Calculated properties

1. Cs$_2$Pb$_2$ClBr$_5$ (Fmm2, no. 42), (010)-plane biaxial strain: -0.8%: DFT-PBEsol average volume per atom 37.7 Å^3/atom
2. Cr$_2$Se$_3$ (R$\bar{3}$, no. 148), +1.5% axial strain in the [0001] direction: SevenNet-0 (machine-learned potential) average volume per atom 20.6 Å^3/atom; vs experimental value: unstrained Cr2Se3 (R-3): volume 19.49 Å³/atom (diffraction)
3. TiMoN (F222, no. 22): DFT-PBEsol average volume per atom 11.7 Å^3/atom
4. GaAl$_2$Sb$_3$ (P3m1, no. 156): RPBE calculated min. direct gap 0.409 eV
5. WO3 (P4/nmm), -1.5% biaxial strain in the (001) plane: HSE06@PBE calculated min. direct gap 2.236 eV; vs experimental value: unstrained WO3 (P21/c): smallest direct gap 3.5 eV (direct optical gap, photoelectrochemical)
6. W2Se3Te, sheet: DFT-PBEsol (remark: doubtful) electron affinity χ 3.84 eV
7. rutile TiO$_2$ (P4$_2$/mnm, no. 136), (001)-plane biaxial strain: +1%: DFT-PBEsol (remark: without LO-TO splitting) ω$_{max}$(Γ) 776 cm^-1; vs experimental value: unstrained TiO2 (rutile, P42/mnm): highest zone-centre phonon 826 cm⁻¹ (B2g, highest Raman-active mode)
8. ordered WSe$_{1.5}$S$_{0.5}$ (Cm, no. 8): r2SCAN+rVV10 (remark: doubtful) average electron effective mass 0.54 m₀
9. MoGeSi (I4mm, no. 107), (110)-plane biaxial strain: -2.4%: DFT-PBEsol average volume per atom 13.5 Å^3/atom
10. ordered Sn$_{0.5}$Ge$_{0.5}$ (P6$_3$/mmc, no. 194): PET-MAD-S 1.6 (machine-learned potential) (remark: doubtful: it relaxed to a cell whose proportions differ from the given one's by over 8%) relative energy E$_{rel}$ (reference: I$\bar{4}$m2 structure) 43.85 meV atom⁻¹
11. B$_6$N$_5$P (Cm, no. 8): DFT-r2SCAN shortest bond length from P to its first coordination sphere 1.790 Å, distance from P to its farthest first-shell neighbor 1.846 Å
12. NiAl$_2$ (P$\bar{3}$m1, no. 164): DFT-PBE average volume per atom 13.8 Å^3/atom